AlGa3N3P [#160] was studied in GGA-PBEsol, where its theoretical energy gap equals 0.21 eV. When SnPd2Y (Fm-3m) at ambient pressure is measured, the band gap is 0 eV (a metal, no gap). Within HSE06 hybrid DFT, Heusler SnPd2Y (at 7.5 GPa) is found to have a theoretical energy gap of 0.00 eV. YLa3O8 [#8] was studied in HSE06 hybrid DFT, where its theoretical energy gap equals 5.30 eV. Within r2SCAN meta-GGA, Al3BN4 [#215] (-0.5% biaxial strain in the (110) plane) is found to have a theoretical energy gap of 3.94 eV. dititanium nitride [#58] (on the lattice of Zr2N) was studied in DFT-LDA, where its theoretical energy gap equals 0.00 eV. Within vdW-DF2, YTeCl [#129] is found to have a theoretical energy gap of 0.86 eV. ordered Al0.25Ga0.75As0.25Sb0.75 [#25] was studied in HSE12, where its theoretical energy gap equals 1.07 eV. Within AM05, Ba3Sc4O9 [R-3] is found to have a theoretical energy gap of 3.52 eV. Within OFR2, ordered Sc0.25In0.5Al0.25N [#65] (at 6 GPa) is found to have a theoretical energy gap of 1.30 eV. InAl2As3 [I-4m2] was studied in GGA-PBEsol, where its theoretical energy gap equals 0.96 eV. Within HSE06 hybrid DFT, ordered Sn0.75Ge0.25Se [#8] (at 0.5 GPa) is found to have a theoretical energy gap of 0.99 eV. MgAu5As [P4/mmm] (on the lattice of MgPt5As) was studied in PBEsol+SOC, where its theoretical energy gap equals 0.00 eV. ordered Mg0.4Cd0.4Hg0.2Te [#44] (+0.8% biaxial strain in the (100) plane) was studied in HSE06 hybrid DFT, where its theoretical energy gap equals 1.73 eV. Within r2SCAN+SOC, Au2ZnSnSTe3 [Cm] is found to have a theoretical energy gap of 0.00 eV. Zn2CdSSe2 [#8] (+3% uniaxial strain along [100], other dimensions held) was studied in DD-r2SCANH, where its theoretical energy gap equals 2.34 eV. Measurements on unstrained InP (F-43m) find a band gap of 1.35 eV (300 K). zinc-blende indium phosphide (+2% biaxial strain in the (110) plane, other dimensions held) was studied in GGA-PBEsol, where its theoretical energy gap equals 0.27 eV. Sb2S2Te [R-3m] (+0.75% biaxial strain in the (0001) plane) was studied in HSE06+D3(BJ), where its theoretical energy gap equals 1.12 eV. Ba2Sr2AsSbI2 [P2/m] (on the lattice of Ba2Sr2AsSbBr2) was studied in TASK, where its theoretical energy gap equals 1.88 eV. Within HSE06+D3(BJ), Th3Te3H3IBr2 [Cm] is found to have a theoretical energy gap of 2.51 eV. In the lab, unstrained CrSi2 (C40, P6222) shows a band gap of 0.35 eV (single crystal). C40 CrSi2 [P6222] (-1% biaxial strain in the (0001) plane) was studied in r2SCAN meta-GGA, where its theoretical energy gap equals 0.60 eV. Experimentally, unstrained MgSe (zinc blende, F-43m) has a band gap of 4.05 eV (300 K). Within HSE06 hybrid DFT, B4 magnesium selenide (+0.75% uniaxial strain along [11-20]) is found to have a theoretical energy gap of 3.64 eV. SnGe [P-6m2] (-3% uniaxial strain along [0001]) was studied in WC, where its theoretical energy gap equals 0.00 eV. IrNaS2 [#160] was studied in r2SCAN+D3(BJ)-ATM, where its theoretical energy gap equals 1.23 eV. TiSeTe [#216] (on the lattice of HfSeTe) was studied in r2SCAN meta-GGA, where its theoretical energy gap equals 0.00 eV.